Formula & Space group & System & Theory & Remark & Result & lab value \\
\hline
BaSi2 & P4332 & - & rSCAN & doubtful: it includes the strain energy of another functional's geometry & structural energy difference relative to the Pnma form 17.82 meV per atom & - \\
FePdSi$_4$ & R$\bar{3}$m & -0.75% equibiaxial strain in (0001) & GGA-PBEsol & - & volume per atom 14.0 Å³ per atom & - \\
LuF$_3$ & P$\bar{3}$m1 & -3.6% [0001] uniaxial strain & SevenNet-0 (machine-learned potential) & - & strain energy E$_s$ 19.05 meV per atom; stress along the uniaxial loading direction (positive for tension) -13.07 GPa & - \\
Tl$_3$BiF$_6$ & Fm$\bar{3}$m & under an applied pressure of 0.5 GPa & GGA-PBE & - & volume per atom 23.3 Å³ per atom & - \\
Al4P3Sb & R3m & -2% uniaxial strain along [0001] & GGA-PBE & doubtful: the gap is so narrow that the bands may be inverted & electron band mass 0.35 m0 & - \\
MgZnGe2O6 & R3 & - & GGA-PBEsol & - & VRH shear modulus G 80.64 GPa; Young's modulus (Voigt–Reuss–Hill average) 210.1 GPa; c$_{11}$ 353.9 GPa; c$_{12}$ 146.9 GPa; c$_{13}$ 88.24 GPa & - \\
Ti2WN3 & Immm & - & SevenNet-l3i5 (machine-learned potential) & without LO-TO splitting & highest-frequency Γ mode without LO–TO splitting 491 1/cm & - \\
Sn3TeSSe4 & No. 8 & - & HSE & - & calculated band gap E$_g$ 0.95 eV & - \\
Zr$_4$SSe$_7$ & Pm & - & r2SCAN+D3(BJ) & - & formation energy from the elements -1.61 eV/atom & - \\
TiHfCO & R3m & - & LDA & doubtful: it includes the strain energy of another functional's geometry & formation energy from the elements -2.00 eV/atom & - \\
KGaF$_4$ & I$\bar{4}$m2 & - & GGA-PBE & - & calculated band gap E$_g$ 4.88 eV & - \\
PdNiGe2 & Pmn21 & -1.2% biaxial strain in the (001) plane & PET-OMat-S (machine-learned potential) & - & strain energy E$_s$ 2.206 meV per atom; average in-plane stress (σ$_{xx}$ + σ$_{yy}$)/2 (tensile > 0) -1.946 GPa & - \\
SnBr2 & Pnma & -2.4% biaxial strain in the (001) plane & vdW-DF-C09 & - & volume per atom 28.9 Å³ per atom & - \\
Sn$_3$Ge$_5$C$_2$ & Imm2 & -3% equibiaxial strain in (001) & GGA-PBE & - & unit-cell edge length a 3.788 Å; unit cell dimension b 3.797 Å; c 29.53 Å; ρ$_{calc}$ 5.812 g/cm³; average nearest-neighbour interatomic distance 2.321 Å; d$_{min}$(Ge–first shell) 2.152 Å & - \\
marcasite-type RuAs$_2$ & Pnnm & - & GGA-PBEsol & - & longest Ru bond length in the first coordination shell 2.469 Å & - \\
Ga$_2$PI & R3m & - & GGA-PBE & - & electron band mass 0.31 m0 & - \\
ZrCuSi2 & P4/nmm & - & GGA-PBEsol & - & unit-cell edge length a 3.671 Å; c 8.958 Å; ρ$_{calc}$ 5.803 g/cm³; average nearest-neighbour interatomic distance 2.526 Å & - \\
Nb2AsP & Pc & - & r²SCAN & - & DOS within ~0.4 eV of E$_F$ 0.237 states/eV per atom; relative energy E$_{rel}$ (reference: Cc ordering) 12.79 meV per atom & - \\
LiAlO$_2$ & P6$_3$/mmc & - & r²SCAN & - & formation energy from the elements -2.68 eV/atom & LiAlO2 (P41212): formation enthalpy -1190 kJ/mol (298 K, Kubaschewski's thermochemical tables) \\
SiGe$_3$O$_8$ & Pmm2 & - & SevenNet-l3i5 (machine-learned potential) & - & formation energy from the elements -1.84 eV/atom & - \\
Ga$_3$AlAs$_4$ & Amm2 & under an applied pressure of 6 GPa & GW (G0W0 from PBE) & - & calculated band gap E$_g$ 1.64 eV & Ga0.75Al0.25As (alloy, F-43m): band gap 1.81 eV (film, 300 K, direct, reflectivity) \\
VS$_2$ & - & isolated sheet & GGA-PBE & - & average nearest-neighbour interatomic distance 2.352 Å; thickness between the outermost atoms 2.939 Å; unit-cell edge length a 3.181 Å; mean distance d$_{avg}$ of the 3 nearest atoms from the S site 2.352 Å & - \\
Ta$_3$TiSi$_4$ & Pm$\bar{3}$m & - & GGA-PBE & - & ρ$_{calc}$ 8.581 g/cm³; average nearest-neighbour interatomic distance 2.572 Å; unit-cell edge length a 5.143 Å; mean distance d$_{avg}$ of the 6 nearest atoms from the Si site 2.572 Å & - \\
CoNiSi$_4$ & R$\bar{3}$m & -2% equibiaxial strain in (0001) & LDA & - & DOS within ~0.2 eV of E$_F$ 0.175 states/eV per atom; strain energy E$_s$ 12.86 meV per atom; average in-plane stress (σ$_{xx}$ + σ$_{yy}$)/2 (tensile > 0) -8.408 GPa & - \\
TaB & Fm$\bar{3}$m & - & GGA-PBEsol & without LO-TO splitting & highest-frequency Γ mode without LO–TO splitting 602 1/cm & - \\
Cd2AsI & - & two-dimensional structure, lattice parameters set to Cd2AsBr values & PBE+D3(BJ) & - & ionisation energy 4.13 eV & - \\
ordered GeS$_{0.25}$Se$_{0.25}$Te$_{0.5}$ & Pm & biaxially strained by -0.5% in the (010) plane & AM05 & doubtful: the gap is so narrow that the bands may be crossed or inverted & calculated band gap E$_g$ 0.09 eV & - \\
CoPtAl & F$\bar{4}$3m & - & SevenNet-0 (machine-learned potential) & - & lowest ω$_{opt}$(Γ) (< 0 if imaginary) 153.8 1/cm & - \\
InGaAs$_2$ & P3m1 & - & PBE0 & - & calculated band gap E$_g$ 1.05 eV & Ga0.5In0.5As (alloy, F-43m): band gap 0.75 eV \\
K6HgTe4 & P63mc & - & PW91 & - & directional harmonic mean hole mass ⟨1/m$_h$*⟩⁻¹ 0.784 m0 & - \\
Sn$_5$S$_7$Se$_3$ & P3m1 & P3m1 chemical order, 20% hetero-pairs & PBE+D3(BJ) & - & ρ$_{calc}$ 5.009 g/cm³; average nearest-neighbour interatomic distance 2.615 Å; unit-cell edge length a 3.715 Å; c 29.25 Å & - \\
ZrSnGeSi$_3$N$_8$ & R3m & -1.2% [0001] uniaxial strain & PBE0@PBE & - & calculated minimum direct energy gap 2.982 eV & - \\